DFT results

When AuCu3-type YIn3 is calculated with DFT-PBE, the compression modulus is 54 GPa. We ran DFT-PBEsol on Y2NAs (P3m1) and found that its cell length a is 4.022 Å, its lattice parameter c is 6.853 Å, its mass density is 4.613 g/cc and its average nearest-neighbor distance is 2.381 Å. When NbSbI (P3m1) is calculated with PBE+D3(BJ) (remark: doubtful), the DOS near EF (about ±0.2 eV) is 0.869 states/eV per atom. When Ga6Al2NAs7 (P3m1) is calculated with DFT-r2SCAN (remark: doubtful: it includes the strain energy of another functional's geometry), the ΔHf is -0.40 eV/atom. We ran SevenNet-l3i5 (machine-learned potential) on Zr4CdSnC2 (P-6m2) and found that its compression modulus is 106 GPa. We ran rVV10 on Pb2SnGeF8 (P4mm) and found that its hole effective mass (harmonic mean over directions) is 3.412 mₑ. We ran DFT-PBEsol on CoPt2NiSi4 (Pm) and found that its atomic volume is 13.2 Å3/atom. We ran DFT-PBEsol on Ca2BiNbO6 (Pmm2) (remark: doubtful) and found that its hole effective mass (harmonic mean over directions) is 1.181 mₑ. We ran DFT-PBEsol on B2 PdLi (-1% biaxial strain in the (001) plane) and found that its calculated E_gap is 0.00 eV. When HfSiC2 (P3m1) (-3% biaxial strain in the (0001) plane) is calculated with PET-MAD-S 1.6 (machine-learned potential), the atomic volume is 12.5 Å3/atom. We ran DFT-PBE on GeNiSi (F-43m) and found that its DOS near EF (about ±0.2 eV) is 0.341 states/eV per atom and its average Fermi velocity is 7.733 10⁵ m/s. We ran DFT (LDA) on GaAl2As2Sb (P3m1) and found that its compression modulus is 66 GPa. When 4H-silicon carbide is calculated with DFT (LDA), the calculated E_gap is 2.17 eV. In the lab, it shows a band gap of 3.2 eV (4H, scanning tunnelling spectroscopy). We ran DFT-PBEsol on Y2Sc2GaN5 (C2/m) (on the lattice of Y2Sc2InN5) and found that its electron band mass is 0.31 mₑ. When GeSSe (P3m1) is calculated with r2SCAN+rVV10, the ΔHf is -0.24 eV/atom. We ran PBE+U on GdRe4Si6 (I-42m) and found that its ΔHf is -0.11 eV/atom. When Ga3Al3P4As2 (Pmm2) is calculated with PET-OMat-S (machine-learned potential), the atomic volume is 21.8 Å3/atom. We ran DFT-PBEsol on Se (selenium) (P3_121) and found that its elastic tensor component C13 is 29.13 GPa, its elastic tensor component C33 is 103.9 GPa, its elastic tensor component C44 is 38.52 GPa and its Poisson's ratio (Hill) is 0.224. As measured, it has a C13 of 25.2 GPa (trigonal, single crystal, 298 K), a C33 of 74.1 GPa, a C44 of 14.9 GPa (hexagonal, single crystal, 300 K) and a Poisson's ratio of 0.27 (from measured elastic constants, ultrasonic). When cubic sodium selenoantimonate (I-43m) (+1% biaxial strain in the (001) plane) is calculated with DFT-PBEsol, the lowest zone-center optical phonon frequency (negative if imaginary) is 56.69 cm-1. When Ba2HfSi2O8 (P4bm) is calculated with DFT-PBE, the ΔHf is -3.09 eV/atom. We ran PET-MAD-S 1.6 (machine-learned potential) on Al3P2As (P3m1) and found that its atomic volume is 21.3 Å3/atom. When FeCo2Cu (P4/mmm) is calculated with DFT-r2SCAN, the net magnetization is 1.59 μB per atom. We ran DFT-PBEsol on Ni2AgSn (Fm-3m) and found that its mass density is 10.14 g/cc, its average nearest-neighbor distance is 2.635 Å, its cell length a is 6.086 Å and its mean bond length between the Ag site and its 8 nearest neighbours is 2.635 Å. When Pt2CuAl (P4/mmm) (+2.4% uniaxial strain along [001]) is calculated with DFT-PBEsol, the atomic volume is 13.7 Å3/atom. When MnFeCo (I4mm) (-3% uniaxial strain along [110], other dimensions held) is calculated with MEAM (force field), the strain energy per atom is 7.632 meV atom⁻¹ and the axial stress under uniaxial loading (tensile positive) is -7.123 GPa. When inverse perovskite Sc3InC is calculated with PET-OMat-S (machine-learned potential), the ΔHf is -0.70 eV/atom. We ran GW (G₀W₀@PBE) on C (carbon) (Fd-3m) and found that its calculated direct gap Eg,dir is 7.442 eV. When it is measured, the smallest direct gap is 7.12 eV (diamond, single crystal, 133 K, reflectance). When ordered Si0.5Ge0.5 (P3m1) is calculated with rSCAN, the calculated E_gap is 0.65 eV. As measured, Si0.5Ge0.5 (alloy, amorphous) has an optical gap of 1.43 eV (film, hydrogenated a-Si,Ge:H, about 50 at.% Ge, magnetron sputtered, Tauc plot). We ran MACE-MPA-0 (machine-learned potential) on La2AlRuS6 (P4/mmm) and found that its ΔHf is -1.12 eV/atom. We ran PET-OMat-S (machine-learned potential) on IrPtGe2 (Pmn21) (-0.8% biaxial strain in the (001) plane) and found that its atomic volume is 16.2 Å3/atom. We ran DFT-PBEsol on NaNbO3 (R3m) (-0.8% uniaxial strain along [0001]) and found that its atomic volume is 12.3 Å3/atom. In experiments on unstrained NaNbO3 (Pbcm), the volume is 11.89 Å³/atom (diffraction). We ran r2SCAN+rVV10 on ordered W0.75Mo0.25O2 (P-6m2) and found that its electron band mass is 0.63 mₑ.